Computed values

Bi2O7Se in P21/c, (010) slab
functional: r2SCAN+rVV10
electron affinity at the semilocal level: 6.64 eV
ionization potential (semilocal DFT): 7.73 eV

AlCo4N5 in I-4
functional: r²SCAN
B_0: 147 GPa

SrTaOF5 in Pmmn
functional: r²SCAN
B_0: 65 GPa

BiS2 in Cmc21
functional: r2SCAN+rVV10
density: 6.20 g/cm^3
formation energy ΔE_cp relative to the most competing phases: 16 meV atom⁻¹
cohesive energy: 3.26 eV per atom

V2NaO5 in P21/m
functional: GGA-PBEsol
theoretical band gap: 0.6 eV
observed: V2NaO5 (Pmmn): optical gap = 0.9 eV (single crystal, 300 K, ellipsometry)

Ag2Au8Al in C2/m, (112) surface
functional: RPBE
remark: perhaps lowered by a distortion
surface energy: 0.6 J m-2

CdAg2GeSe4 in I-4, (102) slab
functional: r2SCAN+rVV10
surface energy: 0.5 J m-2

Pt2Y2O7 in Fd-3m
functional: r2SCAN+rVV10
net spin moment: 0.0 Bohr magnetons per atom

CuSb in P63/mmc, (11-22) slab
functional: r²SCAN
E_vac − E_F: 4.6 eV

MoAl3O6 in R32
functional: r2SCAN+U
enthalpy of formation: -3.0 eV per atom

CoNbSi in Pnma, (210) slab
functional: RPBE
DFT-RPBE adsorption energy E_ad of molecularly adsorbed N2: -0.42 eV

rock-salt ErSb in Fm-3m
functional: r2SCAN+rVV10
B_0: 69 GPa

tetragonal SrTiO3 in I4/mcm
functional: HSE
theoretical band gap: 3.4 eV
observed: band gap = 3.22 eV (perovskite, single crystal, 8 K, photoluminescence)

Ga3PtLa4 in Pmm2
functional: r2SCAN+rVV10
elongation of the equilibrium morphology: 1.06
flatness of the equilibrium crystal shape: 1.26
largest {hkl} Wulff area fraction: 42 %
average surface energy γ_avg of the Wulff particle: 0.98 J m-2
E_form (5 nm NP): -0.568 eV per atom
sphericity (Wulff construction): 0.90

rhombohedral GaF3
functional: HISS
HISS-predicted energy gap: 9.21 eV
theoretical HISS minimum direct gap minus fundamental gap: 0.07 eV
observed: band gap = 9.8 eV

Ga8Pd3Tm3 in Immm
functional: r²SCAN
volume per atom: 18 A^3/atom

CaB2 in P6/mmm
functional: r2SCAN+rVV10
B_0: 126 GPa

TiS2 in R-3m, (0001) surface
functional: r2SCAN+rVV10
ionization potential (IP): 6.1 eV

Al3SbTe3 in P63mc
functional: r2SCAN+rVV10
volume per atom: 31 A^3/atom

GaRhTi6 in P-6m2, neutral gallium vacancy
functional: r²SCAN
total magnetic moment difference (cell with one vacancy minus perfect cell): -5.69 μB

KVO3 in Pbcm, (120) surface
functional: r²SCAN
ionization potential (IP): 7.2 eV

SnBeF4 in P3
functional: r2SCAN+rVV10
enthalpy of formation: -2.9 eV per atom

Zn4Li13N7 in R3m
functional: HSE
theoretical band gap: 0.9 eV

NaKSbAsF10 in P1
functional: r2SCAN+rVV10
net spin moment: 0.0 Bohr magnetons per atom